DFT results

According to MACE-MPA-0 (machine-learned potential), lanthanum gallate [Imma] has a volume per atom of 12.1 Å^3/atom. As measured, LaGaO3 (Pnma) has a volume of 11.78 Å³/atom (diffraction). According to GGA-PBEsol, GaFe$_{3}$N [Cmcm] (+1.5% biaxial strain parallel to (001)) has a volume per atom of 10.4 Å^3/atom. At the r²SCAN level, Bi$_{3}$Al$_{7}$As$_{2}$Sb$_{2}$ [R3m] shows a volume per atom of 28.6 Å^3/atom. At the GGA-PBEsol level, GaIn$_{5}$As$_{3}$Sb$_{3}$ [Pmm2] (+0.75% biaxial strain parallel to (100)) shows a volume per atom of 30.7 Å^3/atom. According to r²SCAN, CrTi$_{2}$CN$_{2}$ [Fmm2] (4 GPa) has a volume per atom of 9.3 Å^3/atom. According to GGA-PBEsol, In2Al2SeS3 [C2/m] (C2/m order with 60% unlike pairs) has a volume per atom of 25.1 Å^3/atom. At the HSE level, FePd3Ni4 [I4/mmm] shows a volume per atom of 13.2 Å^3/atom. According to HSEsol, MoZr$_{2}$Ge$_{6}$ [C222] has a volume per atom of 16.4 Å^3/atom. According to MACE-MPA-0 (machine-learned potential), IrHf$_{2}$Si$_{2}$ [C2/m] has a volume per atom of 16.5 Å^3/atom. According to rVV10, Ni$_{2}$LuGe$_{2}$ [I4/mmm] has a volume per atom of 16.1 Å^3/atom. According to GGA-PBEsol, RhAu8 [I4/mmm] (+1.5% uniaxial strain along [001]) has a volume per atom of 16.6 Å^3/atom. At the r²SCAN+rVV10 level, C5H12Cl2N2Pd [P212121] (at 4.5 GPa) shows a volume per atom of 8.2 Å^3/atom. In the lab, C5H12Cl2N2Pd (P212121) at ambient pressure shows a volume of 10.13 Å³/atom (150 K, diffraction). According to non-SCC DFTB (tight binding), stishovite (silica) [P4$_{2}$/mnm] has a volume per atom of 7.5 Å^3/atom. In the lab, SiO2 (P42/mnm) shows a volume of 7.77 Å³/atom (diffraction). According to MACE-MPA-0+D3(BJ) (machine-learned potential), ordered CuSbSe$_{0.75}$S$_{0.25}$Te [Pm] has a volume per atom of 24.5 Å^3/atom. According to GGA-PBEsol, CrInO$_{2}$ [C2/m] (+1.5% biaxial strain parallel to (010)) has a volume per atom of 12.7 Å^3/atom. According to GGA-PBEsol, Nb3Si5C8 [P3m1] (at 6 GPa) has a volume per atom of 11.4 Å^3/atom. According to HSE, chalcopyrite AgInSe2 [I-42d] (+0.5% biaxial strain in the (110) plane) has a volume per atom of 28.4 Å^3/atom. In the lab, unstrained AgInSe2 (I-42d) shows a volume of 27.00 Å³/atom (diffraction). According to PET-OMAD-S (machine-learned potential), Nb$_{5}$BaO$_{8}$ [P4/m] (+1.5% biaxial strain parallel to (001)) has a volume per atom of 13.0 Å^3/atom. At the SCAN+rVV10 level, Sn$_{3}$Cl$_{4}$Br$_{2}$ [P$\bar{3}$m1] shows a volume per atom of 30.5 Å^3/atom. At the r²SCAN level, ordered Ag$_{2}$In$_{0.5}$Ga$_{0.5}$BS$_{4}$ [C2] shows a volume per atom of 19.5 Å^3/atom. At the r²SCAN+D3(BJ) level, NbS3-I [P-1] (+1.6% biaxial strain in the (001) plane) shows a volume per atom of 19.4 Å^3/atom. At the PBE0 level, RbMg4Sb3 [P4/mmm] (+0.5% uniaxial strain along [001]) shows a volume per atom of 31.4 Å^3/atom. At the r²SCAN+D3(BJ) level, C$_{22}$H$_{12}$N$_{2}$O$_{2}$S [P$\bar{1}$] (0.5 GPa) (remark: doubtful: the cell isn't fully relaxed) shows a volume per atom of 9.5 Å^3/atom. Experiment gives C22H12N2O2S (P-1) at ambient pressure a volume of 10.21 Å³/atom (173 K, diffraction). According to GGA-PBEsol, ZnTi$_{2}$N [P6$_{3}$/mmc] (+1% biaxial strain parallel to (0001)) has a volume per atom of 13.0 Å^3/atom. According to r²SCAN+D3(BJ), C$_{6}$H$_{4}$BrNO [P2$_{1}$/c] (4 GPa) has a volume per atom of 9.8 Å^3/atom. Measurements on C6H4BrNO (P21/c) at ambient pressure find a volume of 12.52 Å³/atom (290 K, diffraction). At the r²SCAN level, InAuAgBa$_{2}$ [Pmmn] shows a volume per atom of 31.1 Å^3/atom. At the r²SCAN+D3(BJ) level, In$_{2}$Mg$_{2}$Se$_{3}$Te$_{2}$ [P$\bar{3}$m1] shows a volume per atom of 28.1 Å^3/atom. According to CHGNet 0.3.0 (machine-learned potential), Ge3SnHf2O9 [P4/mmm] (at 1.5 GPa) has a volume per atom of 13.5 Å^3/atom. At the GGA-PBEsol level, dizirconium silicide [I4/mcm] (uniaxially strained by +2.4% along [110]) shows a volume per atom of 19.1 Å^3/atom. Measurements on unstrained Zr2Si (I4/mcm) find a volume of 19.29 Å³/atom (diffraction). At the PET-OMat-S (machine-learned potential) level, Pu2C3-type yttrium sesquicarbide (uniaxially strained by -1% along [110]) shows a volume per atom of 14.0 Å^3/atom. At the MACE-MPA-0 (machine-learned potential) level, NiCoFePd [Pmmm] (3 GPa) shows a volume per atom of 12.3 Å^3/atom. At the GGA-PBEsol level, Sn$_{2}$Tl$_{4}$FeSc$_{2}$ [I4/mmm] shows a volume per atom of 23.1 Å^3/atom.